First-principles data

tetragonal Tl$_{3}$BiCl$_{6}$ in P4$_{2}$/mmc; DFT (PBE); E$_{form}$ -1.08 eV atom⁻¹
monoclinic LiMg$_{2}$AlTe$_{4}$ in Pc; hybrid DFT (HSE06); E$_{form}$ -0.95 eV atom⁻¹
tetragonal Sc$_{2}$Pb in I4/mmm; DFT (r2SCAN); largest local moment 0.36 Bohr magnetons; J$_{s}$ 0.11 T; absolute value of the spin polarization at E$_{F}$ 58 %; energy of the lowest non-ferromagnetic order relative to the ferromagnetic state 6 meV per magnetic atom
cubic BeGa$_{2}$O$_{4}$ in Fd-3m; DFT (r2SCAN); theoretical density 5.62 g/cm³; E$_{compound}$ − E$_{competing}$ phases 99 meV per atom; cohesion energy 5.22 eV atom⁻¹
orthorhombic CsLuBiF$_{7}$ in Cmcm; hybrid DFT (HSE06) (remark: without LO-TO splitting); top zone-centre optical mode 515 cm-1
monoclinic NaNi$_{2}$GeO$_{6}$ in C2/m; r2SCAN+rVV10; cell volume per atom 11.5 Å3/atom
tetragonal Rb$_{2}$PtI$_{4}$ in P4/mmm; hybrid DFT (HSE06); calculated energy band gap 2.30 eV
LN-type ZnTiO$_{3}$; r2SCANh; net spin moment 0.00 Bohr magnetons per atom
cubic AcSCl in F-43m; DFT (r2SCAN); net spin moment 0.00 Bohr magnetons per atom
monoclinic Li$_{2}$SnSe$_{3}$ in Cc; r2SCAN+rVV10; E$_{form}$ -0.95 eV atom⁻¹
tetragonal Cs$_{2}$TeI$_{4}$Br$_{2}$ in I4/mmm; r2SCAN+rVV10; E$_{form}$ -1.05 eV atom⁻¹
YAuPb in F-43m; DFT (r2SCAN); net spin moment 0.00 Bohr magnetons per atom
hexagonal Zr$_{2}$Mn$_{3}$Fe in P6$_{3}$/mmc; DFT (r2SCAN); E$_{form}$ -0.11 eV atom⁻¹
orthorhombic Sr$_{2}$ScGaO$_{5}$; DFT (r2SCAN); theoretical density 4.82 g/cm³; E$_{compound}$ − E$_{competing}$ phases -29 meV per atom; cohesion energy 5.82 eV atom⁻¹
monoclinic BaSiB$_{2}$O$_{6}$ in P2$_{1}$; DFT (r2SCAN); net spin moment 0.00 Bohr magnetons per atom
hexagonal W$_{11}$Mo$_{2}$C$_{13}$ in P-6m2; DFT (r2SCAN); calculated energy band gap 0.00 eV
cubic RhAs in F-43m; r2SCAN+rVV10; cell volume per atom 20.1 Å3/atom [expt.: RhAs (Pnma): volume 15.09 Å³/atom (diffraction)]
orthorhombic KMnF$_{4}$ in Cmc2$_{1}$; r2SCAN+U; theoretical density 3.24 g/cm³
rock-salt LiCl; DFT (PBE); net spin moment 0.00 Bohr magnetons per atom
trigonal K$_{3}$AgCr$_{2}$O$_{8}$ in P-3m1; r2SCAN+rVV10; bulk modulus K 43 GPa
orthorhombic UB in Cmcm; DFT (PBE); theoretical density 15.10 g/cm³; E$_{compound}$ − E$_{competing}$ phases 213 meV per atom; cohesion energy 6.49 eV atom⁻¹; N(E$_{F}$) 1.84 per eV per atom
orthorhombic CsTaN$_{2}$ in Pnma; DFT (PBE); net spin moment 0.00 Bohr magnetons per atom
tetragonal Y$_{2}$CoAl$_{4}$Si$_{2}$ in I4/mmm; DFT (r2SCAN); calculated energy band gap 0.00 eV
Cu2(PO4)F in C2/c; a test of r2SCAN's magnetic order (no splitting calculated); mean altermagnetic spin-splitting energy calculated with the HSE06 hybrid functional 0.000 eV
NdSmO3 in Cm; DFT (r2SCAN); E$_{form}$ -3.67 eV atom⁻¹
tetragonal Np$_{2}$F$_{9}$ in P422; DFT (r2SCAN); theoretical density 8.14 g/cm³; cohesion energy 5.18 eV atom⁻¹
monoclinic GeO$_{2}$ in P2/m; r2SCAN+rVV10; net spin moment 0.00 Bohr magnetons per atom
hexagonal Y$_{5}$Sn$_{3}$ in P6$_{3}$/mcm; DFT (r2SCAN); bulk modulus K 66 GPa
K2CaMgP2 in Ibam; r2SCAN+rVV10; net spin moment 0.00 Bohr magnetons per atom
trigonal CsAg$_{3}$Te$_{2}$ in P-3m1; HSEsol; calculated lowest direct bandgap 2.82 eV; theoretical density 5.18 g/cm³
rhombohedral CsMnCl$_{3}$ in R-3m; r2SCAN+U+rVV10; theoretical density 3.55 g/cm³; E$_{compound}$ − E$_{competing}$ phases -22 meV per atom [expt.: density 3.49 g/cm³ (CsMnCl3 I (rhombohedral, 9-layer), X-ray density)]
tetragonal BaSr$_{2}$AlO$_{4}$F in I4/mcm; DFT (r2SCAN); net spin moment 0.00 Bohr magnetons per atom